First-principles data

SiC in P3m1; PBE; formation energy: -0.04 eV/atom [observed: SiC (phase not stated): formation enthalpy -65.3 kJ/mol, or -0.338 eV/atom (298 K)]
Ga2SeS in P-3m1, sheet, 1 layer; HSE06@PBE; calculated band gap: 3.13 eV
ordered Ga<sub>0.5</sub>Al<sub>0.5</sub>As in No. 1, Hg<sub>Ga</sub> center (site 1 of 3), 1/6 substitution; PET-OMat-S (machine-learned potential); substitution energy: 1.41 eV
1T-tin diselenide, nanosheet, 5 ML; LDA; calculated band gap: 0.40 eV [observed: bulk SnSe2 (P-3m1): band gap 1.02 eV]
(100) LaSbTe surface in No. 129, film 6.5 angstroms in thickness; PBEsol; surface energy: 1.00 J/m2
orthorhombic ZnGeN2 in Pna21, (100) surface, 13.6 Å film; PBEsol+D3 (remark: doubtful: it includes the strain energy of another functional's geometry); surface energy: 2.24 J/m2
PAsO<sub>4</sub> in No. 62, nanosheet, 1 ML; rev-vdW-DF2; ionization potential: 8.87 eV
monoclinic GaAlO3 in C2/m, (100) surface, 5.8 Å film; HSE06@PBE; ionization potential: 8.17 eV
magnesium metasilicate in No. 12; PBE; lowest optical phonon at the zone centre (negative if imaginary): 145.4 cm⁻¹; mean electronic relative permittivity: 2.925; long-wavelength refractive index (mean over directions): 1.710 [observed: MgSiO3 (Pbca): electronic permittivity 2.66 (along c, 60 K, polarised infrared reflectance); MgSiO3 (clinoenstatite): refractive index 1.66 (at 589 nm, single value)]
(0001) hcp iron surface in No. 194, film 7.7 angstroms in thickness; LDA (VWN) (remark: doubtful: it includes the strain energy of another functional's geometry); surface energy: 3.57 J/m2 [observed: Fe (phase not stated): mean surface energy 1.95 J/m² (crystal-vapor)]
(100) ordered PbSe<sub>0.75</sub>Te<sub>0.25</sub> surface in No. 12, film 21.4 angstroms in thickness; HSEsol; calculated band gap: 0.93 eV
Cs<sub>2</sub>NaScF<sub>6</sub> in No. 225; SevenNet-l3i5+D3(BJ) (machine-learned potential); formation energy: -3.43 eV/atom
In<sub>2</sub>AlP<sub>2</sub>As in No. 156, Te<sub>As</sub> center, 1/4 substitution; r2SCAN (remark: doubtful); substitution energy: 1.08 eV
GeSi2N4 in Pm, neutral Si vacancy (site 2 of 4), 28-atom cell; RPBE; net spin moment of the cell: 4 μB; largest spin moment on one atom: 0.860 μB
InAlAsSb in P3m1; LDA (remark: doubtful: it includes the strain energy of another functional's geometry); formation energy: -0.22 eV/atom
PbFBr in No. 129, S<sub>Br</sub> center, 1/8 substitution; WC (remark: doubtful: it includes the strain energy of another functional's geometry); substitution energy: 2.48 eV
Sn3GeSi8 in Cm, neutral Ge-on-Sn antisite (site 2 of 3), 36-atom cell, from the pure elements; PBE (remark: doubtful: it includes the strain energy of another functional's geometry); formation energy: -0.55 eV
IrCoNi<sub>2</sub>Si<sub>4</sub> in No. 6; PBE; density of states within about 0.4 eV of the Fermi level: 0.340 states/eV per atom
KMgScN2 in P-4m2, neutral Mg vacancy, 40-atom cell; r2SCAN; mean outward shift of the defect site's first shell of neighbours: 0.164 Å; largest shift of a host atom: 0.299 Å
wurtzite indium nitride; HSEsol; calculated smallest direct gap: 0.507 eV [observed: band gap 0.7 eV (photoluminescence)]
YSi<sub>2</sub>TaO<sub>8</sub> in No. 119, Ta<sub>Si</sub> (q = 0) center (site 2 of 2), calculated in a cell of 36 atoms; r2SCAN; net spin moment of the cell: 1 μB; largest spin moment on one atom: 0.140 μB
(100) tantalum arsenide surface in No. 109, film 5.1 angstroms in thickness; PBEsol; surface energy: 2.60 J/m2
(111) γ′-TiCo<sub>3</sub> surface, film 8.2 angstroms in thickness; PBEsol; work function: 4.92 eV
KRb3Ni2O4 in Amm2; PBE; longitudinal speed of sound in a polycrystal: 3.436 km/s; transverse speed of sound in a polycrystal: 1.870 km/s; elastic Debye temperature: 218.2 K
FePtPdNi in No. 47, Al<sub>Pt</sub> center, with 12.5% aluminum; vdW-DF; density of states within about 0.4 eV of the Fermi level: 0.911 states/eV per atom; spin polarisation near the Fermi level: -57.89 %; net spin moment of the cell: 34.39 μB; largest spin moment on one atom: 3.127 μB
Zr3CN in R3c; PBE; density of states within about 0.4 eV of the Fermi level: 0.622 states/eV per atom
YMoSe<sub>3</sub> in No. 156, nanosheet, 1 ML; PBE+D3(BJ); formation energy: -0.70 eV/atom
BaAl4 in I4/mmm, Zn substituting for Al (5-fold site), 1 in 20; r2SCAN; density of states within about 0.4 eV of the Fermi level: 0.243 states/eV per atom
LiPt in No. 221; PBE; lattice constant a: 2.950 Å
gallium telluride in No. 160, nanosheet, 3 ML; PBE+D3(BJ); electron effective mass: 0.26 m_e
SnSi<sub>2</sub>O<sub>6</sub> in No. 15; PBE; calculated band gap: 3.00 eV
AlInCO in No. 156; PBEsol (remark: doubtful: the cell and its end members may not have kept one structure); energy of mixing from In2CO and Al2CO in the P3m1 structure: 226.2 meV/atom